First-principles data

Task: estimate the r²SCAN result for Zr4Pt2NiPd (space group Pm) (+1.6% biaxial strain in the (001) plane).
Answer: DOS near EF (about ±0.2 eV) 0.705 states/eV per atom, strain energy 4.849 meV atom⁻¹ and half-trace of the in-plane stress tensor (compression negative) 2.623 GPa

Q: What does rev-vdW-DF2 give for Nb2CSe2 (space group R-3m) (remark: doubtful: the average over energy may be far from the value at the Fermi level itself, and can even change the other way)?
A: The DOS near EF (about ±0.2 eV) is 0.225 states/eV per atom.

Task: estimate the r²SCAN result for KYbO2 (potassium ytterbium oxide) (space group R-3m) (remark: 4f levels left out).
Answer: directionally averaged hole effective mass (harmonic mean) 0.982 mₑ

Task: estimate the r²SCAN result for MnCoGe (space group Pnma) (+3.38% shear strain between [100] and [001]).
Answer: DOS near EF (about ±0.4 eV) 0.356 states/eV per atom, spin polarization P close to the Fermi level -8.73 % and largest atomic spin magnetic moment 3.449 Bohr magnetons
In the lab, unstrained MnCoGe (Pnma) shows an ordered moment of 3.54 μB (for Mn, 1.2 K, neutron powder diffraction).

Q: What does TASK give for BiVH6 (space group R-3)?
A: The magnetic moment per atom is 0.25 μ_B/atom.

Q: What does r²SCAN give for NaAg3VTe4 (sodium silver vanadium telluride) (space group P-43m)?
A: The atomic volume is 31.6 Å3/atom.

Q: What does r2SCANh give for CdHg4SeTe4 (space group Imm2) (remark: doubtful: the k-mesh, or the interpolation on it, may be too coarse)?
A: The calculated band gap is 0.15 eV.

Q: What does vdW-DF-cx give for CaCuO2 (space group Cmmm)?
A: The DOS near EF (about ±0.2 eV) is 0.266 states/eV per atom.

Q: What does PBEsol+DMFT give for BaPbCoGe2 (space group I4mm)?
A: The maximum dynamically screened moment of a d shell in the paramagnetic state is 0.313 Bohr magnetons, the highest instantaneous on-site magnetic moment of the d electrons is 1.416 Bohr magnetons and the effective mass enhancement is 1.388.

Q: What does r²SCAN give for Hf2PtNiSi4 (space group Pm) (+1.5% biaxial strain in the (001) plane)?
A: The longest Hf–neighbour distance in the first coordination sphere is 3.496 Å and the strain along the (001) plane normal is -1.766 %.

Q: What does r²SCAN give for Ga4B3N7 (space group R3)?
A: The directionally averaged hole effective mass (harmonic mean) is 0.556 mₑ.

Task: estimate the r²SCAN result for the La-Ce-Sn-Bi compound LaCe2Sn3Bi6 (space group C2/m) (+1% uniaxial deformation along [010]).
Answer: atomic volume 29.3 Å3/atom